Crystal  Space group  Case  Functional  Remark  Result  expt.
tetragonal KHF2  -  -0.75% uniaxial strain along [110]  MACE-MPA-0+D3(BJ) (machine-learned potential)  -  volume per atom 13.8 Å³ per atom  unstrained KHF2 (I4/mcm): volume 13.68 Å³/atom (diffraction)
AgCu2Al  R3m  -  PET-OMAD-S (machine-learned potential)  -  Hill-averaged shear modulus GH 25.46 GPa; isotropic Young's modulus in the Voigt–Reuss–Hill (VRH) scheme 71.63 GPa; second-order elastic constant C11 209.7 GPa; second-order elastic constant C12 99.10 GPa; second-order elastic constant C13 75.92 GPa; second-order elastic constant C33 231.2 GPa  -
ZrSSe  -  two-dimensional crystal, +0.5% biaxial strain in its plane  DFT-PBE  doubtful  E_vac − E_CBM 5.16 eV  -
Li8GeO6  P6_3cm  -  DFT (r2SCAN)  -  computed VBM–CBM gap 4.39 eV  -
Ga5AlN5P  Cm  +0.5% uniaxial strain along [010]  DFT-PBE  -  E_strained − E_unstrained 0.227 meV per atom; longitudinal stress in uniaxial tension (+) or compression (−) 1.187 GPa  -
Ba3HfTi2O9  P4mm  -3% uniaxial strain along [001]  r²SCAN+rVV10  -  volume per atom 13.1 Å³ per atom  -
TiO2  Fd-3m  +3% biaxial strain in the (001) plane  PET-OMAD-S+D3(BJ) (machine-learned potential)  -  volume per atom 24.1 Å³ per atom  unstrained TiO2 (P42/mnm): volume 10.38 Å³/atom (diffraction)
NbSi2C3  P3m1  -  DFT-PBEsol  -  volume per atom 11.6 Å³ per atom  -
NaNbS2  P63/mmc  -  GW (G₀W₀@PBE)  -  computed VBM–CBM gap 0.99 eV  -
BaPbPBr  Pmm2  -  AM05  -  E_f -0.78 eV/atom  -
Y2InGaO6  R3  at 12 GPa  DFT (r2SCAN)  -  a 5.438 Å; cell length c 14.09 Å; calculated density 6.329 g/cm3; mean nearest-neighbour distance 2.032 Å; shortest O–neighbor distance in the first coordination shell 1.960 Å; distance from O to its farthest first-shell neighbor 2.361 Å  -
AuCu3-type YIn3  Pm-3m  -  DFT-PBE  -  Poisson's ratio (Hill) 0.298; polycrystalline P-wave velocity 3.495 km/s; shear sound speed (polycrystalline) 1.873 km/s; elastic-constant Debye temperature TD 212.4 K  -
Cu2P2Se7  C2/m  -  DFT (LDA)  -  DOS within ~0.4 eV of EF 0.657 states/eV per atom  -
high-temperature clinoenstatite (MgSiO3)  C2/c  +0.5% uniaxial strain along [100]  DFT-PBE  -  computed VBM–CBM gap 4.55 eV  unstrained MgSiO3 (enstatite, Pbca): band gap 8.8 eV (300 K, normal-incidence specular reflectance)
Al6N3AsP2  P31m  -  PET-OMat-S (machine-learned potential)  -  E_f -0.65 eV/atom  -
Ga4AlP5  R3m  -  DFT (r2SCAN)  -  a 3.857 Å; cell length c 47.22 Å; calculated density 3.773 g/cm3; mean nearest-neighbour distance 2.360 Å; shortest Al–neighbor distance in the first coordination shell 2.361 Å; distance from Al to its farthest first-shell neighbor 2.365 Å  -
Co  Fm-3m  +1.5% uniaxial strain along [111], other dimensions held  DFT (r2SCAN)  -  DOS within ~0.2 eV of EF 0.650 states/eV per atom; average Fermi velocity 5.493 10⁵ m/s; spin polarization around the Fermi energy -61.77 %; largest on-site spin moment 2.024 μB  Co (cubic close-packed (fcc), nanocrystalline, Fm-3m): ordered moment 1.8 μB (film, 21.6 nm, for Co, 300 K, SQUID magnetometry)
RuCoNiSi6  P3m1  +5.4% shear strain between [1-100] and [11-20]  revPBE  -  DOS within ~0.2 eV of EF 0.375 states/eV per atom  -
TiSiO4  P-6m2  -  DFT-PBEsol  -  computed VBM–CBM gap 3.81 eV  -
LaScTa2O8  Cm  -  DFT-PBEsol  -  a 14.96 Å; lattice parameter b 3.892 Å; cell length c 5.487 Å; calculated density 7.019 g/cm3; mean nearest-neighbour distance 1.981 Å; conventional unit-cell parameter β 93.92 degrees  -
W4SSe7  Pm  -  GW (G₀W₀@PBE)  -  computed minimum direct energy gap 1.439 eV  -
CO2  Ima2  -  MACE-MPA-0 (machine-learned potential)  -  E_f -1.00 eV/atom  -
In3PAs2  C222_1  -  GFN1-xTB (tight binding)  -  ΔE relative to the I-4m2 configuration -2.951 meV per atom  -
hexagonal LaCl3  P63/m  +3.6% biaxial strain in the (0001) plane  GW (G₀W₀@PBE)  -  computed minimum direct energy gap 6.921 eV  unstrained LaCl3 (P63/m): band gap 7.0 eV